First-principles data

r2SCAN+rVV10 gives magnesium cyanamide (MgCN2) (space group I-42d, #122) a mean atomic volume of 7.6 Å^3/atom.
r2SCAN predicts that the thulium gallium antimonide Tm6GaSb2 (space group P-62m, #189) has a mean atomic volume of 26.2 Å^3/atom.
r2SCAN gives η-Hf3N2 (space group R-3m, #166) a mean atomic volume of 13.9 Å^3/atom.
r2SCAN+U predicts that the magnesium zinc manganese oxide MgZnMnO4 (space group P4_122, #91) has a mean atomic volume of 10.2 Å^3/atom.
r2SCAN predicts that Cu2B2O3I2 (space group P321) has a mean atomic volume of 19.7 Å^3/atom.
r2SCAN gives CaMgAl (space group Imma) a mean atomic volume of 24.2 Å^3/atom.
r2SCAN+rVV10 gives silver tetrachloropalladate (Ag2PdCl4) (space group Cmce, #64) a mean atomic volume of 22.8 Å^3/atom. Experimentally, Ag2PdCl4 (Cmce) has a volume of 23.43 Å³/atom (diffraction).
r2SCAN gives Li2Zn6Al15TaO32 (space group R-3m, #166) a mean atomic volume of 9.6 Å^3/atom.